PBEsol gives Rh2CoAl4 [No. 166] a lowest optical-branch frequency at the BZ center (negative for an imaginary mode) of 103.9 cm^-1.

TASK predicts that ZrIrBi [No. 216] has an electron band mass of 0.07 m0.

r2SCAN+SOC predicts that Mg3Pd4In2 [No. 164] (on the lattice of Mg3Pd4Al2) has an average DOS within approximately ±0.2 eV of the Fermi level of 0.317 states/eV per atom.

In experiments on HfPdGa (P-62c), the volume is 16.99 Å³/atom (293 K, diffraction). SCAN+rVV10 gives HfPdGa [No. 187] a volume per atom of 16.5 Å^3/atom.

WC predicts that ZrTiSi [No. 139] has an average DOS within approximately ±0.2 eV of the Fermi level of 0.943 states/eV per atom.

r2SCAN gives Cs2SrMg2S4 [C2/m] (remark: without LO-TO splitting) a highest optical phonon frequency at Γ of 391 cm^-1.

SevenNet-l3i5 (machine-learned potential) predicts that Rb3BrI2 [P-3m1] (remark: without LO-TO splitting) has a highest optical phonon frequency at Γ of 91 cm^-1.

PET-OMAD-S (machine-learned potential) predicts that Ca2Co2BSi [No. 71] (-2% biaxial strain in the (100) plane) has a lowest optical-branch frequency at the BZ center (negative for an imaginary mode) of 99.37 cm^-1.

r2SCAN predicts that ZnS [No. 156] (+0.8% biaxial strain in the (0001) plane) has an energy difference ΔE with respect to the unstrained lattice of 1.250 meV per atom and a mean in-plane stress σ∥ (positive = tensile) of 1.263 GPa.

r2SCAN+D4 gives Ca2MgTe3 [No. 164] a volume per atom of 30.0 Å^3/atom.

PBEsol predicts that BaSeBr [No. 71] (on the lattice of BaSBr) has a calculated energy band gap of 1.51 eV.

revTPSS predicts that CaTiAu2Ge [No. 119] has an average DOS within approximately ±0.2 eV of the Fermi level of 0.556 states/eV per atom.

r2SCAN gives Rb2GaF5 [P4/mmm] (remark: without LO-TO splitting) a highest optical phonon frequency at Γ of 517 cm^-1.

r2SCAN predicts that Pb7S2Se2Te3 [No. 12] (remark: without LO-TO splitting) has a highest optical phonon frequency at Γ of 182 cm^-1.

MACE-MPA-0 (machine-learned potential) predicts that Hf3Co2In3 [P-62m] has an incompressibility of 122 GPa.

mBEEF predicts that InYAuAg [No. 216] (remark: doubtful) has an avg. Fermi velocity vF of 8.008 10⁵ m/s.